Q: What does DFT-LDA give for cubic boron arsenide(110) surface (F-43m) (15.3 Å slab)?
A: The surface energy is 1.88 J/m².

Q: What does GGA-PBE give for PtSn4(001) surface (Ccce) (9.8 Å slab)?
A: The density of states within about 0.2 eV of the Fermi level is 0.575 states/eV per atom.

Task: estimate the PBEsol+D3(BJ) result for beta-germanium nitride(0001) surface (P63/m) (6.2 Å slab).
Answer: calculated band gap 1.02 eV

Task: estimate the GGA-PBE result for a neutral vacant Ag site (VAg) in CoAgAs4 (P21/c) (24-atom supercell, referenced to the pure elements).
Answer: defect formation energy -0.32 eV

Q: What does DFT-LDA give for a neutral native N interstitial (N_i) in ordered Al0.75Ga0.25N (Pm-3m) (32-atom supercell, referenced to the pure elements) (remark: doubtful: it includes the strain energy of another functional's geometry)?
A: The defect formation energy is 3.76 eV.

Task: estimate the GGA-PBE result for the (001) surface of cubic TiS2 (Fd-3m) (4.8 Å film).
Answer: surface energy 0.33 J/m²

Task: estimate the PBE+D3(BJ) result for Al at the Zr position (AlZr) in ZrNbS3Te (P3m1) (sublattice concentration 1/4).
Answer: lattice constant a 3.407 Å, lattice constant c 12.81 Å, mean distance from the doped site to its 3 nearest neighbours 2.211 Å and change in volume per atom 2.103 %

Q: What does PBE0@PBE give for the (100) surface of Ga3As2P (I-4m2) (4.0 Å film)?
A: The calculated band gap is 3.08 eV.

Q: What does GGA-PBEsol give for zinc-blende cadmium oxide?
A: The lattice constant a is 5.066 Å.

Q: What does MACE-MPA-0 (machine-learned potential) give for P substituting for O (next to 1 Ti and 2 Zr) in ZrTiO4 (Pmc21) (1 in 16) (remark: doubtful)?
A: The substitution energy is 6.58 eV.

Task: estimate the GGA-PBE result for P at the N position (PN) in anti-NiAs-type niobium nitride (25% P doping).
Answer: density of states within about 0.4 eV of the Fermi level 0.398 states/eV per atom

Q: What does GGA-PBEsol give for S at the Br position (SBr) in a sheet of AuBr (gold(I) bromide) (sublattice concentration 1/18)?
A: The lattice constant a is 5.849 Å, the lattice constant b is 5.764 Å, the height between the outermost atoms is 4.168 Å, the mean distance from the doped site to its 2 nearest neighbours is 2.260 Å and the change in area per atom is -0.157 %.

Task: estimate the r²SCAN result for a sheet of alpha-SnSe (Pnma) (2 layers).
Answer: ionization potential 4.63 eV
In the lab, SnSe (orthorhombic (GeS-type, Pnma)) shows an ionisation energy of 4.92 eV ((100) face, XPS secondary cut-off).

Q: What does PW91 give for hcp copper(0001) surface (10.5 Å slab) (remark: doubtful)?
A: The density of states within about 0.2 eV of the Fermi level is 0.299 states/eV per atom.

Task: estimate the r²SCAN result for the (010) surface of TiPdSi2 (P21/m) (3.5 Å film).
Answer: calculated band gap 0.00 eV

Task: estimate the vdW-DF-cx result for ordered Sc0.5In0.5N (Cm) (remark: doubtful: it includes the strain energy of another functional's geometry).
Answer: energy of formation -1.18 eV per atom

Task: estimate the PBE+D3(BJ) result for Sb substituting for Te in In4TeSeS2 (R3m) (1 in 4) (remark: doubtful: the moment doesn't fit the electron count, so bands are partly filled on this k-mesh).
Answer: calculated gap between filled and empty levels 0.000 eV

Q: What does WC give for a neutral C vacancy (site 2 of 3) in SnSi4C3Ge2 (P3m1) (30-atom cell, from the pure elements) (remark: doubtful: it includes the strain energy of another functional's geometry)?
A: The defect formation energy is 0.36 eV.

Q: What does GGA-PBE give for CdZnSeTe (Pmm2)?
A: The lattice constant a is 4.339 Å, the lattice constant b is 4.384 Å and the lattice constant c is 6.219 Å.

Task: estimate the GGA-PBEsol result for the (110) surface of NbP (I41md) (7.0 Å film).
Answer: surface energy 2.51 J/m²

Task: estimate the r2SCAN+D3(BJ) result for a neutral vacant S site (VS) (site 2 of 3) in Hf2Sn2S3Se5 (Pm) (24-atom supercell).
Answer: mean outward shift of the defect site's first shell of neighbours 0.077 Å and largest shift of a host atom 0.450 Å

Q: What does rev-vdW-DF2 give for Cl substituting for S (site 3 of 3) in TaWS3Te (P3m1) (16.7% Cl) (remark: doubtful)?
A: The density of states within about 0.4 eV of the Fermi level is 0.218 states/eV per atom.

Task: estimate the LAK result for PbHg2SeTe2 (Cm).
Answer: mean electron mass 0.19 electron masses

Task: estimate the GGA-PBE result for a neutral vacant Ag site (VAg) in AgCuIn4 (I422) (24-atom supercell, referenced to the pure elements) (remark: doubtful: it includes the strain energy of another functional's geometry).
Answer: defect formation energy 0.02 eV

Task: estimate the GGA-PBEsol result for Au at the Cu position (AuCu) in CaCuP (P63/mmc) (sublattice concentration 1/8) (remark: doubtful: the average over energy may be far from the value at the Fermi level itself, and can even change the other way).
Answer: density of states within about 0.4 eV of the Fermi level 0.219 states/eV per atom

Q: What does GGA-PBE give for ScAl2InN4 (Cmmm) (remark: doubtful)?
A: The hole mass (harmonic mean over directions) is 0.514 m_e.

Task: estimate the DFT-LDA result for an isolated sheet of CdCl2-type nickel iodide (layer number N = 1) (remark: not the ground state).
Answer: net moment 0.67 μB per atom

Q: What does MS2 give for Ge at the Al position (GeAl) in wurtzite aluminum arsenide (sublattice concentration 1/18) (remark: doubtful)?
A: The net spin moment of the cell is 0.499 μB and the largest spin moment on one atom is 0.047 μB.

Q: What does GGA-PBEsol give for a neutral Se antisite on the Te site (SeTe) in GeSb2Se2Te2 (R-3m) (28-atom supercell, referenced to the pure elements)?
A: The defect formation energy is 0.01 eV.

Q: What does r²SCAN give for a (010)-oriented surface of Si2N2O (disilicon dinitride oxide) (Cmc21) (11.0 Å slab)?
A: The electron affinity is 3.08 eV.

Q: What does r2SCAN+rVV10 give for GeBi2Te4 (R3m)?
A: The hole mass (harmonic mean over directions) is 0.649 m_e.

Task: estimate the SevenNet-l3i5 (machine-learned potential) result for a neutral Ga vacancy in MgScGaO4 (Imma) (28-atom cell, from the pure elements).
Answer: defect formation energy 8.04 eV